Calculated properties

formula & symmetry & system & expt. & theory & remark & result \\
\hline
SnCdAu$_2$S$_3$Te & Cm & - & - & r²SCAN+SOC & doubtful: it includes the strain energy of another functional's geometry & ΔH$_f$ -0.3 eV per atom \\
Al$_3$Ag$_2$Ti & Pm & on the lattice of TiCu2Al3 & - & r²SCAN & - & electron-phonon resistivity at 300 K 12 uOhm cm \\
ordered Ga$_{0.5}$Al$_{0.5}$O & R$\bar{3}$m & +1.2% uniaxial strain along [1-100] & - & AM05 & - & electronic DOS in a window of about ±0.2 eV centered on the Fermi energy 0.025 states/eV per atom; E$_{strained}$ − E$_{unstrained}$ 1.302 meV/atom; uniaxial stress (tension positive) 3.558 GPa \\
ordered Sr$_{0.5}$Ba$_{0.5}$Al & Amm2 & - & - & LDA & - & theoretical E$_{gap}$ 0.0 eV \\
Y$_2$LuN$_3$ & Imm2 & - & - & SevenNet-0+D3(BJ) (machine-learned potential) & - & lowest Γ-point phonon frequency excluding acoustic modes (imaginary reported as negative) 111.8 cm-1 \\
AgAlTe2 & Pmn21 & - & AgAlTe2 (I-42d): volume = 29.31 Å³/atom (diffraction) & LDA & - & V/N 29 Å3/atom \\
Zn$_3$MgSe$_2$STe & Cm & - & - & GGA-PBEsol & - & K$_0$ 58 GPa \\
AlNaS$_2$ & C2 & on the lattice of NaAlSe2 & - & r²SCANh & - & theoretical smallest valence-to-conduction band gap at the same k-point 4.325 eV \\
W$_5$Nb$_2$ & R$\bar{3}$m & - & - & r²SCAN+SOC & - & electronic DOS in a window of about ±0.2 eV centered on the Fermi energy 0.378 states/eV per atom \\
Pb$_2$CaSrTeS$_3$ & Pm & - & - & r²SCAN & without LO-TO splitting & top zone-centre optical mode 228 cm-1 \\
Ge$_3$Si$_4$C$_7$ & R3m & - & - & r²SCAN & - & lowest Γ-point phonon frequency excluding acoustic modes (imaginary reported as negative) 93.14 cm-1; mean clamped-ion dielectric constant 6.995; isotropically averaged refractive index n(λ → ∞) 2.645; optical anisotropy Δn (n$_e$ − n$_o$) 0.046 \\
KSe & Immm & - & - & r²SCAN & - & ΔH$_f$ -1.1 eV per atom \\
MgBePH & P3m1 & - & - & MACE-MPA-0 (machine-learned potential) & - & lowest Γ-point phonon frequency excluding acoustic modes (imaginary reported as negative) 140.9 cm-1 \\
TiRhPtAu & Pmmm & on the lattice of ZrRhPtAu & - & r²SCAN & doubtful: the average over energy may be far from the value at the Fermi level itself, and can even change the other way & electronic DOS in a window of about ±0.2 eV centered on the Fermi energy 0.386 states/eV per atom \\
GaIn$_6$P$_4$As$_3$ & R3m & - & - & r²SCAN+D3(BJ)-ATM & - & theoretical smallest valence-to-conduction band gap at the same k-point 0.495 eV \\
La3P2S & P-3m1 & - & - & HSE12s & - & V/N 27 Å3/atom \\
LiCuGa2Se4 & I-42m & - & - & HSE06 & - & ΔH$_f$ -0.8 eV per atom \\
GaNiSc$_2$ & P4/mmm & - & - & GGA-PBEsol & - & lowest Γ-point phonon frequency excluding acoustic modes (imaginary reported as negative) 104.0 cm-1 \\
AlGaScN$_3$ & P3m1 & +0.75% biaxial strain in the (0001) plane & - & r²SCAN & - & E$_{strained}$ − E$_{unstrained}$ 1.890 meV/atom; avg. in-plane stress (+ = tension) 4.329 GPa \\
Sn$_2$NiMn$_5$N$_2$ & I4/mmm & - & - & SevenNet-l3i5 (machine-learned potential) & - & modulus of rigidity (Hill average) 66.79 GPa; Hill Young's modulus E$_H$ 180.0 GPa; maximum phonon frequency at Γ (simulation cell) 599.0 cm-1; ν$_{VRH}$ 0.347; longitudinal sound velocity v$_l$ (polycrystalline) 5.836 km/s; v$_t$ (polycrystal) 2.823 km/s \\
TaCu2Al3 & P4/mmm & - & - & GGA-PBEsol & - & electronic DOS in a window of about ±0.2 eV centered on the Fermi energy 0.376 states/eV per atom; modulus of rigidity (Hill average) 62.77 GPa; Hill Young's modulus E$_H$ 164.4 GPa; single-crystal elastic constant C11 226.9 GPa; single-crystal elastic constant C12 98.70 GPa; single-crystal elastic constant C13 120.1 GPa \\
Ba2Pt3Ga & Pmm2 & - & - & HISS & - & lowest Γ-point phonon frequency excluding acoustic modes (imaginary reported as negative) 47.31 cm-1 \\
AlHfC$_2$ & P4/mmm & +2.4% uniaxial strain along [001] & - & r²SCAN & - & electronic DOS in a window of about ±0.2 eV centered on the Fermi energy 0.590 states/eV per atom; mean Fermi speed 4.461 10⁵ m/s; E$_{strained}$ − E$_{unstrained}$ 5.325 meV/atom; uniaxial stress (tension positive) 6.542 GPa \\
CuIrMg$_4$ & I422 & - & - & GGA-PBEsol & - & ΔH$_f$ -0.2 eV per atom \\
Y$_2$GaInN$_4$ & R3m & +3.6% uniaxial strain along [11-20] & - & HSE06 & - & theoretical E$_{gap}$ 1.6 eV \\
Ru$_2$BaBP & I4mm & - & - & WC & - & theoretical E$_{gap}$ 0.0 eV \\
SnPdF$_6$ & R$\bar{3}$ & +0.75% biaxial strain in the (0001) plane & - & mBEEF & - & theoretical E$_{gap}$ 0.0 eV \\
Zr$_3$ScN$_4$ & Pm$\bar{3}$m & - & - & OFR2 & - & electronic DOS in a window of about ±0.2 eV centered on the Fermi energy 0.294 states/eV per atom \\
IrV$_2$Ti$_2$ & I4/mmm & - & - & LDA & - & theoretical E$_{gap}$ 0.0 eV \\
AlAg$_2$BS$_4$ & I$\bar{4}$ & +0.75% biaxial strain in the (001) plane & - & optB88-vdW & - & theoretical E$_{gap}$ 2.0 eV \\
LaMg & Imma & - & LaMg (Pm-3m): formation enthalpy = -17.991 kJ/mol (298 K) & SCAN+rVV10 & doubtful: it includes the strain energy of another functional's geometry & ΔH$_f$ -0.1 eV per atom \\
Al$_2$GaIn$_3$N$_6$ & P3m1 & -1.2% biaxial strain in the (0001) plane & - & HSE06 & - & theoretical E$_{gap}$ 1.6 eV \\